According to optB88-vdW, hexagonal SiSn2Ti3Zr3 [#189] has a mean density of states in a window of roughly ±0.2 eV centred on E_F of 0.559 states/eV per atom. According to HSE06+D3(BJ), triclinic C2H2BClF3N [#2] has a calculated minimum direct energy gap of 6.441 eV. According to GW (G0W0 from PBE), cubic HfIr2Sc [#225] has a calculated bandgap of 0.00 eV. According to AM05, tetragonal Fe7Pd5Pt2 [#123] has a mean density of states in a window of roughly ±0.4 eV centred on E_F of 0.749 states/eV per atom, a spin polarisation in the vicinity of the Fermi level of -56.81 % and a largest atomic spin magnetic moment of 2.910 Bohr magnetons. At the PET-OMAD-S+D3(BJ) (machine-learned potential) level, tetragonal AuCd2InSe4 [#121] shows an E_form of -0.31 eV per atom. According to SevenNet-0 (machine-learned potential), orthorhombic AsNi2O8Sb [#44] has a Voigt–Reuss–Hill shear modulus of 44.96 GPa, a Young's modulus (Voigt–Reuss–Hill average) of 117.7 GPa, a Poisson's ratio (Voigt–Reuss–Hill average) of 0.309, a longitudinal sound velocity v_l (polycrystalline) of 5.284 km s⁻¹, a v_t (polycrystal) of 2.778 km s⁻¹ and a Debye temperature Θ_D from the average sound velocity of 422.4 K. According to DFT (r2SCAN), tetragonal CoCuRbTe2 [#119] (constrained to the RbCuMnTe2 lattice) has a mean density of states in a window of roughly ±0.2 eV centred on E_F of 0.293 states/eV per atom, a spin polarisation in the vicinity of the Fermi level of -18.88 % and a largest atomic spin magnetic moment of 2.315 Bohr magnetons. According to DFT (r2SCAN), tetragonal Ga2STe [#123] (at p = 2 GPa) has a volume strain ε_V of -2.886 %. At the rev-vdW-DF2 level, monoclinic C2F6Se [#11] (at p = 4.5 GPa) shows a calculated minimum direct energy gap of 2.750 eV. According to GLLB-SC, C16H4F6P2Se2 [P-1] has a m_h* (harmonic average over directions) of 2.767 m0. According to hybrid DFT (HSE06), Ir4AgCu [Amm2] (+2.4% uniaxial strain along [010]) has a calculated bandgap of 0.00 eV. At the DFT (r2SCAN) level, monoclinic Nb2O6Sn [#15] shows an a of 17.18 Å, a lattice parameter b of 4.889 Å, a lattice parameter c of 5.586 Å, a calculated density of 5.673 g/cm3, a mean NN distance of 1.911 Å and a conventional-cell β of 91.41 °. In the lab, Nb2O6Sn (C2/c) shows a = 17.12 Å (film, 20 nm, X-ray diffraction, on the paper's own axes). At the hybrid DFT (HSE06) level, triclinic PdPt3Si4 [#2] ([100] axis strained uniaxially by -1.5%) shows a mean atomic volume of 14.7 A^3/atom. According to MVS, monoclinic Se6TaTi2 [#12] (constrained to the TaSn2Se6 lattice) has a calculated bandgap of 0.00 eV. At the DFT (r2SCAN) level, Mn2FeGe3 [Cmmm] shows a mean atomic volume of 14.9 A^3/atom. At the DFT-PBEsol level, monoclinic Ag4Cd2GeS8Si [#6] (-2% biaxial strain parallel to (001)) shows a CBM effective mass of 0.15 m0.